When Nb2TiRe (P2/m, no. 10) is calculated with r²SCAN, the N(E) within ~0.2 eV of E_F is 0.975 states/eV per atom and the mean carrier speed at the Fermi energy is 4.158 10⁵ m/s. When CoNi4Si10 (Immm, no. 71) is calculated with GGA-PBEsol, the N(E) within ~0.4 eV of E_F is 0.238 states/eV per atom. When Zr2Nb2MoC5 (R-3m) (+3% biaxial strain in the (11-20) plane) is calculated with GGA-PBE, the V/N is 12.2 Å3/atom. We ran LDA on Pb2Si4C5Ge (P3m1) (remark: doubtful: it includes the strain energy of another functional's geometry) and found that its formation enthalpy is 0.36 eV per atom. We ran vdW-DF on WFeCo2P2 (Pmc2_1, no. 26) (-4.5% biaxial strain in the (001) plane) and found that its net magnetization is 0.47 μB per atom. We ran SCAN on ordered PbZr0.5Ti0.5O3 (P4mm, no. 99) and found that its V/N is 13.5 Å3/atom. When VNiCu (Imm2) (-3% uniaxial strain along [001]) is calculated with r²SCAN (remark: doubtful: it includes the strain energy of another functional's geometry), the energy relative to the unstrained structure is 11.54 meV per atom. When TiSi2O6 (C222, no. 21) (at 12 GPa) is calculated with GGA-PBE (remark: doubtful), the reciprocal of the direction-averaged inverse hole effective mass is 2.267 m_e. When HfW (Pm-3m, no. 221) is calculated with LDA (remark: without LO-TO splitting), the highest-frequency Γ mode without LO–TO splitting is 161 cm^-1. When ordered InP0.5As0.5 (P-4m2, no. 115) is calculated with LDA, the lowest zone-centre optic mode frequency (negative when imaginary) is 56.11 cm^-1. When Pb5C3Ge2 (P3m1, no. 156) (at 3 GPa) is calculated with rev-vdW-DF2, the V/N is 22.2 Å3/atom. We ran LDA on smithsonite (zinc carbonate) and found that its V/N is 9.0 Å3/atom. When it is measured, the volume is 9.39 Å³/atom (diffraction).